hybrid DFT (HSE06) gives tetragonal Fr2HgPdCl6 (francium mercury palladium chloride) (I4/mmm) a theoretical smallest valence-to-conduction band separation at the same k-point of 2.53 eV, a theoretical Eg (with SOC) of 2.30 eV and a theoretical direct gap Eg,dir with spin-orbit coupling included of 2.52 eV.

hybrid DFT (HSE06) gives rhombohedral lutetium carbodiimide (Lu2(CN2)3) (R32) a theoretical smallest valence-to-conduction band separation at the same k-point of 5.00 eV and a theoretical Eg (with SOC) of 4.90 eV.

hybrid DFT (HSE06) gives monoclinic Fr2 Li2 P2 S6 (C2/m) a theoretical smallest valence-to-conduction band separation at the same k-point of 3.89 eV, a theoretical Eg (with SOC) of 3.68 eV and a theoretical direct gap Eg,dir with spin-orbit coupling included of 3.89 eV.

hybrid DFT (HSE06) gives cubic La2Mn2O7 (lanthanum manganese oxide) (Fd-3m) a theoretical smallest valence-to-conduction band separation at the same k-point of 2.04 eV.

hybrid DFT (HSE06) predicts that orthorhombic As1 Li3 Se4 (Pmn2_1) has a theoretical smallest valence-to-conduction band separation at the same k-point of 2.46 eV and a theoretical Eg (with SOC) of 2.34 eV.

hybrid DFT (HSE06) gives Ga2O3 (Ia-3) a theoretical smallest valence-to-conduction band separation at the same k-point of 4.44 eV and a theoretical Eg (with SOC) of 4.32 eV. Measurements on Ga2O3 (β, C2/m) find a smallest direct gap of 4.9 eV (ARPES) and a band gap of 4.7 eV (approximate).

hybrid DFT (HSE06) gives triclinic C14H32B2MnO18 (P-1) a theoretical smallest valence-to-conduction band separation at the same k-point of 3.53 eV.

hybrid DFT (HSE06) gives K2Si4O9 (P63/m) a theoretical smallest valence-to-conduction band separation at the same k-point of 6.99 eV and a theoretical Eg (with SOC) of 6.64 eV.

r²SCAN+rVV10 predicts that rhombohedral TlPaS3 (thallium protactinium sulfide) (R-3) has a theoretical smallest valence-to-conduction band separation at the same k-point of 1.19 eV and a theoretical Eg (with SOC) of 1.04 eV.

hybrid DFT (HSE06) predicts that orthorhombic As1 K2 Li4 Sb1 (Pmm2) has a theoretical smallest valence-to-conduction band separation at the same k-point of 1.30 eV, a theoretical Eg (with SOC) of 1.26 eV and a theoretical direct gap Eg,dir with spin-orbit coupling included of 1.26 eV.

hybrid DFT (HSE06) gives monoclinic As1 Cu1 O4 Tl1 (C2/c) a theoretical smallest valence-to-conduction band separation at the same k-point of 3.46 eV and a theoretical Eg (with SOC) of 3.37 eV.

hybrid DFT (HSE06) predicts that orthorhombic CsNaPbO3 (cesium sodium lead oxide) (Cmcm) has a theoretical smallest valence-to-conduction band separation at the same k-point of 2.44 eV, a theoretical Eg (with SOC) of 2.41 eV and a theoretical direct gap Eg,dir with spin-orbit coupling included of 2.41 eV.

r²SCAN+rVV10 predicts that monoclinic At1 Bi1 (C2/m) has a theoretical smallest valence-to-conduction band separation at the same k-point of 0.56 eV and a theoretical Eg (with SOC) of 0.00 eV.

hybrid DFT (HSE06) predicts that monoclinic YCoFeO5 (yttrium cobalt iron oxide) (P2_1/c) has a theoretical smallest valence-to-conduction band separation at the same k-point of 1.91 eV.

hybrid DFT (HSE06) predicts that BaMgHgF6 (Imma) has a theoretical smallest valence-to-conduction band separation at the same k-point of 4.77 eV, a theoretical Eg (with SOC) of 4.46 eV and a theoretical direct gap Eg,dir with spin-orbit coupling included of 4.62 eV.

hybrid DFT (HSE06) predicts that tetragonal Cl4 I2 K2 Te1 (I4/m) has a theoretical smallest valence-to-conduction band separation at the same k-point of 2.85 eV, a theoretical Eg (with SOC) of 2.31 eV and a theoretical direct gap Eg,dir with spin-orbit coupling included of 2.67 eV.

hybrid DFT (HSE06) predicts that orthorhombic Cl1 Cs1 O1 Rb2 (Amm2) has a theoretical smallest valence-to-conduction band separation at the same k-point of 1.81 eV and a theoretical Eg (with SOC) of 1.79 eV.

GW (G0W0@r²SCAN) predicts that molybdenite (molybdenum disulfide) (P6_3/mmc) has a theoretical smallest valence-to-conduction band separation at the same k-point of 2.09 eV, a quasiparticle residue at the top of the valence band of 0.75, a quasiparticle residue at the bottom of the conduction band of 0.74, a theoretical Eg (with SOC) of 1.41 eV and a theoretical direct gap Eg,dir with spin-orbit coupling included of 2.01 eV.

hybrid DFT (HSE06) predicts that C16H12B2Mn2O6 (P21/c) has a theoretical smallest valence-to-conduction band separation at the same k-point of 4.36 eV and a theoretical Eg (with SOC) of 4.35 eV.

hybrid DFT (HSE06) gives orthorhombic TlCuPuSe3 (thallium copper plutonium selenide) (Cmcm) a theoretical smallest valence-to-conduction band separation at the same k-point of 1.14 eV.

hybrid DFT (HSE06) gives triclinic C14H38N8NiO12 (P-1) a theoretical smallest valence-to-conduction band separation at the same k-point of 2.99 eV.

hybrid DFT (HSE06) gives monoclinic potassium tetrafluoroscandate (KScF4) (C2/m) a theoretical smallest valence-to-conduction band separation at the same k-point of 8.72 eV and a theoretical Eg (with SOC) of 8.72 eV.

r²SCAN+rVV10 gives AcH2I3 (C2/m) a theoretical smallest valence-to-conduction band separation at the same k-point of 2.86 eV and a theoretical Eg (with SOC) of 2.63 eV.

GW (G0W0@r²SCAN) gives hexagonal boron nitride (BN) (P6_3/mmc) a theoretical smallest valence-to-conduction band separation at the same k-point of 6.31 eV, a quasiparticle residue at the top of the valence band of 0.80 and a quasiparticle residue at the bottom of the conduction band of 0.84. Measurements on BN (hexagonal (layered), P63/mmc) find a smallest direct gap of 6.42 eV (film, 300 K, photocurrent excitation spectroscopy).

r²SCAN+rVV10 gives tetragonal F1 Sb3 Sr5 (I4/mcm) a theoretical smallest valence-to-conduction band separation at the same k-point of 1.12 eV and a theoretical Eg (with SOC) of 0.79 eV.

hybrid DFT (HSE06) gives monoclinic K3LaCe2S6 (potassium lanthanum cerium sulfide) (C2/m) a theoretical smallest valence-to-conduction band separation at the same k-point of 3.00 eV.

hybrid DFT (HSE06) gives wurtz-stannite AgCd2GaS4 a theoretical smallest valence-to-conduction band separation at the same k-point of 2.22 eV and a theoretical Eg (with SOC) of 2.21 eV. In the lab, it shows a band gap of 2.28 eV (single crystal, 297 K, optical absorption edge) and an optical gap of 2.15 eV (orthorhombic, 300 K).

hybrid DFT (HSE06) predicts that C16H17NO4SZn (P21) has a theoretical smallest valence-to-conduction band separation at the same k-point of 3.22 eV and a theoretical Eg (with SOC) of 3.20 eV.

hybrid DFT (HSE06) predicts that orthorhombic Sr2MnTe3 (strontium manganese telluride) (Pnma) has a theoretical smallest valence-to-conduction band separation at the same k-point of 2.16 eV and a theoretical Eg (with SOC) of 2.05 eV.

hybrid DFT (HSE06) predicts that triclinic C20H16Cl6N4O4 (P-1) has a theoretical smallest valence-to-conduction band separation at the same k-point of 1.51 eV and a theoretical Eg (with SOC) of 1.51 eV.

hybrid DFT (HSE06) gives monoclinic Co2InBr8 (cobalt indium bromide) (C2/m) a theoretical smallest valence-to-conduction band separation at the same k-point of 0.57 eV.

GW (G0W0@r²SCAN) gives Cd2TeSe (R3m) a theoretical smallest valence-to-conduction band separation at the same k-point of 1.30 eV, a quasiparticle residue at the top of the valence band of 0.77, a quasiparticle residue at the bottom of the conduction band of 0.79, a theoretical Eg (with SOC) of 1.05 eV and a theoretical direct gap Eg,dir with spin-orbit coupling included of 1.05 eV.